DFT results

formula	symmetry	system	theory	remark	result	measured
AlH5K2	P4/mmm	-	r²SCAN	-	density 1.485 g/cm^3; ⟨dNN⟩ 1.999 angstrom; a 5.838 angstrom; unit-cell parameter c 3.616 angstrom; average of the 10 shortest interatomic distances from the K site 2.795 angstrom	-
ordered Ta0.5Nb0.5As2	Cm	ε = +3% along [001], all other strain components zero	HISS+SOC	doubtful: so small a gap may close between the k-points	calculated electronic band gap 0.1 eV	-
La2MgO6Si	C2/m	same cell size and shape as MgLa2TiO6	HSE06+BSE	doubtful	electron–hole binding energy of the lowest direct excitonic state 0.494 eV; refractive index n at 589 nm with electron-hole interaction 2.135	-
CHfSZr	R3m	-	WC	-	density of electronic states g(E) within roughly 0.2 eV on either side of the Fermi level 0.098 states/eV per atom	-
HfTiZrSn	P4mm	-	r2SCAN+SOC	-	density of electronic states g(E) within roughly 0.2 eV on either side of the Fermi level 1.262 states/eV per atom; mean Fermi velocity ⟨vF⟩ 2.439 10⁵ m/s	-
AlGaO4Zn	I-4	-	r²SCAN	-	highest Γ-point phonon frequency of the simulation cell 748.8 cm⁻¹	-
CsKSe	P42/mmc	-	r²SCAN	without LO-TO splitting	highest optical phonon frequency at Γ 117 cm⁻¹	-
Sr4Zn2SbAsBi2	Cm	-	optB88-vdW	doubtful: the gap is so narrow that the bands may be crossed or inverted	calculated minimum vertical band gap 0.163 eV	-
AlAs4Ga2In	Pmm2	-	r²SCAN	-	calculated minimum vertical band gap 0.945 eV	-
ordered Sn0.25Si0.75	Pmmn	-	GGA-PBEsol	-	volume 23 Å³/atom	-
Ba3Ca	P4/mmm	on the lattice of Ba3Sr	GGA-PBEsol	doubtful	room-temperature resistivity 91 μΩ-cm	-
ordered CdSe0.5Te0.5	P-4m2	-	DFT-LDA	-	volume 30 Å³/atom	-
Ge2As2Te5	P-3m1	-	DFT-LDA	-	volume 26 Å³/atom	-
GeSi3Sn2	I-4m2	-	r²SCAN	-	conduction-band effective mass 0.10 m_0	-
S3Sb2Sc2SeTe2	Cm	-	HSE06+D3(BJ)	-	calculated electronic band gap 1.0 eV	-
wurtzite ZnTe	P63mc	-	BLYP	-	calculated electronic band gap 0.6 eV	ZnTe (P63mc): band gap = 2.3 eV (nanostructure, micro-photoluminescence of single nanowires at room temperature)
NiPtRuW	I-4m2	-	optB86b-vdW	-	density of electronic states g(E) within roughly 0.2 eV on either side of the Fermi level 0.932 states/eV per atom; mean Fermi velocity ⟨vF⟩ 3.165 10⁵ m/s	-
Mo3S3Se2Te	Cm	ε_biax = +0.75% in the (001) plane	HSE06+D3(BJ)	-	calculated electronic band gap 1.1 eV	-
MgPb3SnS5	R3m	-2.4% uniaxial strain along [0001]	GGA-PBEsol	-	strain energy per atom 2.565 meV/atom; uniaxial stress σ (positive in tension) -1.421 GPa	-
BGa2P3	Cmc21	+0.75% uniaxial strain parallel to [010]	MS0	-	calculated electronic band gap 1.6 eV	-
BeCd2Hg3Te6	P3m1	-	TASK	-	calculated minimum vertical band gap 0.766 eV	-
AgHfPt2	P4/mmm	-	r2SCAN+SOC	-	calculated electronic band gap 0.0 eV	-
Mg3O2S2Zn	C2	-	HISS	-	Hill shear modulus 34.05 GPa; E_Hill 91.21 GPa; highest Γ-point phonon frequency of the simulation cell 521.0 cm⁻¹; Zn2OS–Mg2OS mixing energy (I-42d endmembers as reference) -2.541 meV/atom; ν_VRH 0.340; vL (polycrystal) 6.777 km/s	-
CoNi7	Fm-3m	same cell size and shape as CoIr7	HSE	-	density of electronic states g(E) within roughly 0.2 eV on either side of the Fermi level 0.277 states/eV per atom; degree of spin polarisation around EF -4.26 %; maximum site-projected spin moment 2.543 μB	-